Crystal; Symmetry; Case; Functional; Remark; Result; experimental value
TaTe4; P4/mcc; -; DFT-LDA; -; calculated band gap 0.00 eV; band gap 0 eV (metallic, no gap)
CrB-type CaSi; Cmcm; -; DFT (PBE); -; volume 23.7 Å³ per atom; volume 24.22 Å³/atom (diffraction)
Na2Mn2AsSb; P4mm; neutral Mn vacancy, 24-atom cell; PBEsol+U; doubtful: the moment doesn't fit the electron count, so bands are partly filled on this k-mesh; "net spin moment of the cell 3.88 μB; largest spin moment on one atom 4.243 μB"; -
AlMo4S8; I-4m2; Sb on the S site (3-fold site), 1 in every 16 substituted; DFT (PBEsol); doubtful: the result may owe much to the strain of another method's geometry; spin polarisation near the Fermi level -2.50 %; -
HfZr2N3; Pmmn; -; DFT (r2SCAN); -; density of states within about 0.4 eV of the Fermi level 0.309 states/eV per atom; -
ZnCd3Te3S; R3m; -; DFT (PBEsol); -; "longitudinal speed of sound in a polycrystal 3.509 km/s; transverse speed of sound in a polycrystal 1.704 km/s; elastic Debye temperature 183.4 K"; -
SnVS4; C2/m; -; hybrid DFT (HSE06); -; magnetic moment 0.17 μB per atom; -
MgZnO2; P3m1; -; DFT-LDA; doubtful: it includes the strain energy of another functional's geometry; formation energy -2.34 eV per atom; -
Li2SbNbO6; R-3; neutral Li-site vacancy, periodic cell with 40 atoms; DFT (PBEsol); -; "mean outward shift of the defect site's first shell of neighbours 0.102 Å; largest shift of a host atom 0.103 Å"; -
rutile rhodium dioxide; -; -; r²SCAN+rVV10; -; density of states within about 0.2 eV of the Fermi level 0.616 states/eV per atom; -
Al6P2As3Sb (010); Cm; 12.1 Å slab; DFT (r2SCAN); -; calculated band gap 1.76 eV; -
chromium sulfide bromide; Pmmn; sheet, 2 monolayers; DFT-LDA; -; electron affinity 5.75 eV; -